Calculated properties

Formula; Symmetry; Case; Method; Remark; Result; experimental value
Si2GeSn; P3m1; -2.25% uniaxial strain along [1-100], other dimensions held; DFT-PBEsol; -; lowest optical phonon at the zone centre (negative if imaginary) 54.82 cm⁻¹; -
ScInGa2O6; R3; -1% uniaxial strain along [1-100]; DFT-PBEsol; -; volume 10.8 Å³/atom; -
orthorhombic dicalcium cuprate; Immm, No. 71; -; MACE-MPA-0 (machine-learned potential); -; volume 12.9 Å³/atom; volume 12.56 Å³/atom (diffraction)
CdZn4Se5; I-4m2; +1.6% uniaxial strain along [110]; DFT-PBE; -; "energy relative to the unstrained cell 0.751 meV/atom; uniaxial stress, positive in tension 0.681 GPa"; -
FePdB2; Pmc21; on the lattice of FeCoB2; DFT-PBEsol; -; "mean distance to the nearest neighbour 1.890 Å; mean distance from the Pd site to its 7 nearest neighbours 2.130 Å"; -
tetragonal CaSc2Si2; P4mm, No. 99; -; PET-OMAD-S (machine-learned potential); without LO-TO splitting; highest zone-center phonon frequency 382 cm-1; -
orthorhombic Mn2GeB; Pmn21, No. 31; -; DFT-PBEsol; -; "density 7.446 g/cm³; mean distance to the nearest neighbour 2.121 Å; lattice constant a 2.921 Å; lattice constant b 6.284 Å; lattice constant c 4.698 Å; mean distance from the Ge site to its 9 nearest neighbours 2.439 Å"; -
cubic Pb2HfTiO6; Fm-3m, No. 225; -; DFT-PBE; -; hole mass (harmonic mean over directions) 0.444 m_e; -
tetragonal CaSnF4; P4/nmm, No. 129; constrained to the CaPbF4 lattice; PBE+D3(BJ); -; "mean distance to the nearest neighbour 2.254 Å; mean distance from the Sn site to its 5 nearest neighbours 2.266 Å"; -
trigonal W4Se7Te; P3m1, No. 156; -; PBE0@PBE; -; calculated band gap 1.74 eV; -
Ba3Rh2MnO9; P63/mmc; -; PBE+U; -; largest spin moment on one atom 4.290 μB; -
trigonal Ga2AlAs2Sb; P3m1, No. 156; -; DFT-PBEsol; -; lowest optical phonon at the zone centre (negative if imaginary) 46.01 cm⁻¹; -
3C-silicon carbide; -; ε_biax = +0.5% in the (111) plane; GW (G0W0 from PBE); -; calculated band gap 2.09 eV; unstrained SiC (F-43m): band gap 2.3 eV
cubic KOs2S6; Fd-3m, No. 227; pressure: 4 GPa; DFT-PBEsol; -; density of states within about 0.4 eV of the Fermi level 0.826 states/eV per atom; -
rhombohedral SbAlNP; R3m, No. 160; -; DFT (LDA); -; formation energy -0.11 eV/atom; -
hexagonal YOs3Pb2; P6/mmm, No. 191; pressure: 3 GPa; DFT-PBEsol; -; "lattice constant a 5.586 Å; lattice constant c 4.381 Å; density 15.07 g/cm³; mean distance to the nearest neighbour 2.804 Å; mean distance from the Y site to its 18 nearest neighbours 3.441 Å"; -
purple plague (AuAl2); -; pressure: 20 GPa; DFT-PBE; -; volume 16.1 Å³/atom; AuAl2 (Fm-3m) at ambient pressure: volume 18.00 Å³/atom (diffraction)
AgNaO; P4/mmm; at 2.5 GPa; DFT-PBE; doubtful; density of states within about 0.4 eV of the Fermi level 0.092 states/eV per atom; -
hexagonal NbMnPb; P-62m, No. 189; constrained to the NbMnGe lattice; DFT-PBEsol; -; net magnetic moment 0.23 μB/atom; -
TiTaSi4; P21/m; -; DFT-PBE; -; density of states within about 0.4 eV of the Fermi level 0.414 states/eV per atom; -
LiCaCu4; Cmmm; +0.5% biaxial strain in the (100) plane; AM05; -; volume 15.3 Å³/atom; -
tetragonal Li2PbNAs; P4/mmm, No. 123; ε_biax = +1% in the (001) plane; optB88-vdW; -; lowest optical phonon at the zone centre (negative if imaginary) -40.19 cm⁻¹; -
cubic In4As3P; P-43m, No. 215; +2.4% equibiaxial strain in (001), other strain components zero; PET-OMat-S (machine-learned potential); -; "energy relative to the unstrained cell 11.02 meV/atom; mean in-plane stress, positive in tension 2.421 GPa"; -
cubic Zr3VO8; Pm-3m, No. 221; -; DFT-r2SCAN; -; "density of states within about 0.4 eV of the Fermi level 0.220 states/eV per atom; spin polarisation near the Fermi level 97.11 %; largest spin moment on one atom 0.990 μB"; -
rhombohedral Mo3C2P; R32, No. 155; ε_biax = +1% in the (0001) plane; DFT-PBE; -; "density of states within about 0.2 eV of the Fermi level 0.287 states/eV per atom; energy relative to the unstrained cell 3.257 meV/atom; mean in-plane stress, positive in tension 4.931 GPa"; -
GeSb2S4; -; nanosheet, -1% in-plane biaxial strain; rev-vdW-DF2; -; "mean distance to the nearest neighbour 2.648 Å; height between the outermost atoms 10.16 Å; shortest distance from Ge to its first shell of neighbours 2.499 Å; longest distance from Ge to its first shell of neighbours 2.499 Å"; -
rhombohedral Zn2SnGeO6; R3, No. 146; -; HSE06@PBE; -; calculated band gap 2.85 eV; -
tetragonal Mg2CdHg2Te5; I-4m2, No. 119; -; DFT (LDA); -; volume 33.1 Å³/atom; -
hexagonal Dy3NiGaS7; P63, No. 173; -; DFT-PBE; -; "lattice constant a 9.558 Å; lattice constant c 6.173 Å"; a = 9.523, c = 6.078 Å (powder XRD)
AlGa2N3; Imm2; -; DFT-PBEsol; -; static dielectric constant 9.7; -
LiNbO3-type zinc metagermanate; R3c, No. 161; ε_biax = +2% in the (10-10) plane; DFT-PBE; -; "hole mass (harmonic mean over directions) 2.328 m_e; energy relative to the unstrained cell 7.809 meV/atom; mean in-plane stress, positive in tension 6.324 GPa"; -
TiGeSi; F222; +3% uniaxial strain along [100]; CHGNet 0.3.0 (machine-learned potential); -; volume 15.3 Å³/atom; -